Simulation summary

Compound & Space group & Method & Remark & Result & measured \\
\hline
aluminum thiophosphate & No. 112 & r2SCAN+rVV10 & - & upper limit of the phonon spectrum 599 cm^-1; highest zone-center longitudinal optical phonon frequency 599 cm^-1; average phonon frequency 291 cm^-1; θ$_D$ (from mean phonon frequency) 558 K; width of the largest phonon bandgap 26 cm^-1; E$_{ZPE}$ 54.1 meV/atom & - \\
BaMnSe2 & P21/c & r2SCAN+rVV10 & - & upper limit of the phonon spectrum 270 cm^-1; highest zone-center longitudinal optical phonon frequency 270 cm^-1; average phonon frequency 124 cm^-1; θ$_D$ (from mean phonon frequency) 238 K; width of the largest phonon bandgap 11 cm^-1; E$_{ZPE}$ 23.1 meV/atom & - \\
potassium iron(III) sulfate & No. 12 & r2SCAN+U & - & upper limit of the phonon spectrum 1282 cm^-1; average phonon frequency 482 cm^-1; θ$_D$ (from mean phonon frequency) 925 K; width of the largest phonon bandgap 316 cm^-1; E$_{ZPE}$ 89.7 meV/atom; c$_v$ at 298 K 0.688 J g⁻¹ K⁻¹ & - \\
scheelite-type calcium chromate & - & r2SCAN & - & upper limit of the phonon spectrum 990 cm^-1; highest zone-center longitudinal optical phonon frequency 990 cm^-1; average phonon frequency 401 cm^-1; θ$_D$ (from mean phonon frequency) 769 K; width of the largest phonon bandgap 406 cm^-1; E$_{ZPE}$ 74.5 meV/atom & - \\
beta-Zr$_2$N$_2$S & - & r2SCAN & - & upper limit of the phonon spectrum 704 cm^-1; highest zone-center longitudinal optical phonon frequency 694 cm^-1; average phonon frequency 350 cm^-1; θ$_D$ (from mean phonon frequency) 671 K; width of the largest phonon bandgap 64 cm^-1; E$_{ZPE}$ 65.0 meV/atom & - \\
copper nickel fluoride (CuNiF$_6$) & No. 148 & r2SCAN+U & - & upper limit of the phonon spectrum 613 cm^-1; highest zone-center longitudinal optical phonon frequency 612 cm^-1; average phonon frequency 308 cm^-1; θ$_D$ (from mean phonon frequency) 591 K; width of the largest phonon bandgap 0 cm^-1; E$_{ZPE}$ 57.3 meV/atom & - \\
ZnSnGe2O6 & C2/c & r2SCAN & - & upper limit of the phonon spectrum 944 cm^-1; highest zone-center longitudinal optical phonon frequency 944 cm^-1; average phonon frequency 356 cm^-1; θ$_D$ (from mean phonon frequency) 683 K; width of the largest phonon bandgap 156 cm^-1; E$_{ZPE}$ 66.2 meV/atom & - \\
CaNi(CO$_3$)$_2$ & No. 148 & r2SCAN+U & - & upper limit of the phonon spectrum 1559 cm^-1; highest zone-center longitudinal optical phonon frequency 1559 cm^-1; average phonon frequency 563 cm^-1; θ$_D$ (from mean phonon frequency) 1079 K; width of the largest phonon bandgap 310 cm^-1; E$_{ZPE}$ 104.6 meV/atom & - \\
KEu2I5 & P21/c & r2SCAN+rVV10 & - & upper limit of the phonon spectrum 132 cm^-1; highest zone-center longitudinal optical phonon frequency 132 cm^-1; average phonon frequency 74 cm^-1; θ$_D$ (from mean phonon frequency) 142 K; width of the largest phonon bandgap 0 cm^-1; E$_{ZPE}$ 13.7 meV/atom & - \\
Ca$_4$As$_2$Se & No. 227 & r2SCAN+rVV10 & - & upper limit of the phonon spectrum 260 cm^-1; highest zone-center longitudinal optical phonon frequency 260 cm^-1; average phonon frequency 155 cm^-1; θ$_D$ (from mean phonon frequency) 297 K; width of the largest phonon bandgap 0 cm^-1; E$_{ZPE}$ 28.8 meV/atom & - \\
barium silver fluoride (BaAgF$_6$) & No. 166 & r2SCAN & has imaginary modes; may be too low, without LO-TO splitting & upper limit of the phonon spectrum 565 cm^-1 & - \\
Mn$_2$NbO$_3$(PO$_4$) & No. 8 & r2SCAN+U & - & upper limit of the phonon spectrum 1112 cm^-1; highest zone-center longitudinal optical phonon frequency 1112 cm^-1; average phonon frequency 413 cm^-1; θ$_D$ (from mean phonon frequency) 791 K; width of the largest phonon bandgap 102 cm^-1; E$_{ZPE}$ 76.7 meV/atom & - \\
filled β-Mn-type Mo$_3$Pd$_2$N & - & r2SCAN & - & upper limit of the phonon spectrum 548 cm^-1; average phonon frequency 232 cm^-1; θ$_D$ (from mean phonon frequency) 444 K; width of the largest phonon bandgap 215 cm^-1; E$_{ZPE}$ 43.1 meV/atom; c$_v$ at 298 K 0.257 J g⁻¹ K⁻¹ & - \\
HgBeTe₂ & Cm, #8 & r2SCAN+rVV10 & - & upper limit of the phonon spectrum 467 cm^-1; highest zone-center longitudinal optical phonon frequency 461 cm^-1; average phonon frequency 173 cm^-1; θ$_D$ (from mean phonon frequency) 333 K; width of the largest phonon bandgap 194 cm^-1; E$_{ZPE}$ 32.3 meV/atom & - \\
AgAuTeS$_3$ & No. 11 & r2SCAN & may be too low, without LO-TO splitting & upper limit of the phonon spectrum 341 cm^-1 & - \\
NaSmGeO$_4$ & No. 62 & r2SCAN & - & upper limit of the phonon spectrum 846 cm^-1; highest zone-center longitudinal optical phonon frequency 846 cm^-1; average phonon frequency 337 cm^-1; θ$_D$ (from mean phonon frequency) 647 K; width of the largest phonon bandgap 110 cm^-1; E$_{ZPE}$ 62.7 meV/atom & - \\
Sc$_4$GeSe$_3$ & No. 139 & r2SCAN & - & upper limit of the phonon spectrum 259 cm^-1; average phonon frequency 172 cm^-1; θ$_D$ (from mean phonon frequency) 331 K; width of the largest phonon bandgap 0 cm^-1; E$_{ZPE}$ 32.0 meV/atom; c$_v$ at 298 K 0.383 J g⁻¹ K⁻¹ & - \\
KGe3As3 & Pnma & r2SCAN+rVV10 & - & upper limit of the phonon spectrum 295 cm^-1; average phonon frequency 159 cm^-1; θ$_D$ (from mean phonon frequency) 304 K; width of the largest phonon bandgap 18 cm^-1; E$_{ZPE}$ 29.5 meV/atom; c$_v$ at 298 K 0.342 J g⁻¹ K⁻¹ & - \\
Cs2NaCo(CN)6 & P21/c & r2SCAN & - & upper limit of the phonon spectrum 2216 cm^-1; average phonon frequency 501 cm^-1; θ$_D$ (from mean phonon frequency) 962 K; width of the largest phonon bandgap 1588 cm^-1; E$_{ZPE}$ 93.3 meV/atom; c$_v$ at 298 K 0.584 J g⁻¹ K⁻¹ & - \\
ureyite (NaCrSi$_2$O$_6$) & - & r2SCAN+U & - & upper limit of the phonon spectrum 1160 cm^-1; highest zone-center longitudinal optical phonon frequency 1160 cm^-1; average phonon frequency 486 cm^-1; θ$_D$ (from mean phonon frequency) 933 K; width of the largest phonon bandgap 96 cm^-1; E$_{ZPE}$ 90.5 meV/atom & - \\
Bi$_6$CoO$_8$(SO$_4$)$_2$ & No. 5 & r2SCAN+U & - & upper limit of the phonon spectrum 1195 cm^-1; highest zone-center longitudinal optical phonon frequency 1195 cm^-1; average phonon frequency 363 cm^-1; θ$_D$ (from mean phonon frequency) 697 K; width of the largest phonon bandgap 331 cm^-1; E$_{ZPE}$ 67.5 meV/atom & - \\
strontium magnesium phosphide (SrMg$_5$P$_4$) & No. 164 & r2SCAN & - & upper limit of the phonon spectrum 400 cm^-1; highest zone-center longitudinal optical phonon frequency 400 cm^-1; average phonon frequency 226 cm^-1; θ$_D$ (from mean phonon frequency) 433 K; width of the largest phonon bandgap 0 cm^-1; E$_{ZPE}$ 42.0 meV/atom & - \\
CaZnSi$_2$O$_6$ clinopyroxene & - & r2SCAN & - & upper limit of the phonon spectrum 1143 cm^-1; highest zone-center longitudinal optical phonon frequency 1124 cm^-1; average phonon frequency 457 cm^-1; θ$_D$ (from mean phonon frequency) 877 K; width of the largest phonon bandgap 156 cm^-1; E$_{ZPE}$ 85.0 meV/atom & - \\
cesium indium bromide (Cs$_3$In$_2$Br$_9$) & No. 194 & r2SCAN+rVV10 & - & upper limit of the phonon spectrum 224 cm^-1; highest zone-center longitudinal optical phonon frequency 223 cm^-1; average phonon frequency 90 cm^-1; θ$_D$ (from mean phonon frequency) 173 K; width of the largest phonon bandgap 33 cm^-1; E$_{ZPE}$ 16.7 meV/atom & - \\
zinc selenide & No. 160 & r2SCAN & - & upper limit of the phonon spectrum 249 cm^-1; highest zone-center longitudinal optical phonon frequency 249 cm^-1; average phonon frequency 153 cm^-1; θ$_D$ (from mean phonon frequency) 294 K; width of the largest phonon bandgap 0 cm^-1; E$_{ZPE}$ 28.5 meV/atom & ZnSe (F-43m): Debye temperature = 289 K (calorimetric, low-temperature heat capacity); ZnSe (zincblende, F-43m): zone-centre LO phonon = 250 cm⁻¹ (298 K) \\
BaFe$_2$(P$_2$O$_7$)$_2$ & No. 2 & r2SCAN+U & - & upper limit of the phonon spectrum 1271 cm^-1; highest zone-center longitudinal optical phonon frequency 1266 cm^-1; average phonon frequency 498 cm^-1; θ$_D$ (from mean phonon frequency) 955 K; width of the largest phonon bandgap 141 cm^-1; E$_{ZPE}$ 92.6 meV/atom & - \\
lanthanum tungsten nitride (La$_2$WN$_4$) & No. 70 & r2SCAN & - & upper limit of the phonon spectrum 913 cm^-1; average phonon frequency 336 cm^-1; θ$_D$ (from mean phonon frequency) 644 K; width of the largest phonon bandgap 153 cm^-1; E$_{ZPE}$ 62.4 meV/atom; c$_v$ at 298 K 0.263 J g⁻¹ K⁻¹ & - \\
lanthanum magnesium copper phosphide (LaMgCuP$_2$) & No. 156 & r2SCAN & - & upper limit of the phonon spectrum 405 cm^-1; highest zone-center longitudinal optical phonon frequency 403 cm^-1; average phonon frequency 195 cm^-1; θ$_D$ (from mean phonon frequency) 375 K; width of the largest phonon bandgap 8 cm^-1; E$_{ZPE}$ 36.3 meV/atom & - \\
lanthanum scandium fluoride (LaScF$_6$) & No. 225 & r2SCAN & - & upper limit of the phonon spectrum 606 cm^-1; highest zone-center longitudinal optical phonon frequency 596 cm^-1; average phonon frequency 230 cm^-1; θ$_D$ (from mean phonon frequency) 441 K; width of the largest phonon bandgap 89 cm^-1; E$_{ZPE}$ 42.7 meV/atom & - \\
IrCuAl2 & Cmme & r2SCAN & - & upper limit of the phonon spectrum 530 cm^-1; average phonon frequency 229 cm^-1; θ$_D$ (from mean phonon frequency) 440 K; width of the largest phonon bandgap 0 cm^-1; E$_{ZPE}$ 42.7 meV/atom; c$_v$ at 298 K 0.286 J g⁻¹ K⁻¹ & - \\
TmPd₂Si₂ & I4/mmm, #139 & r2SCAN & - & upper limit of the phonon spectrum 479 cm^-1; average phonon frequency 193 cm^-1; θ$_D$ (from mean phonon frequency) 370 K; width of the largest phonon bandgap 124 cm^-1; E$_{ZPE}$ 35.9 meV/atom; c$_v$ at 298 K 0.260 J g⁻¹ K⁻¹ & - \\
NiMn$_2$Ti$_3$(PO$_4$)$_6$ & No. 146 & r2SCAN+U & - & upper limit of the phonon spectrum 1286 cm^-1; highest zone-center longitudinal optical phonon frequency 1285 cm^-1; average phonon frequency 488 cm^-1; θ$_D$ (from mean phonon frequency) 937 K; width of the largest phonon bandgap 208 cm^-1; E$_{ZPE}$ 90.8 meV/atom & - \\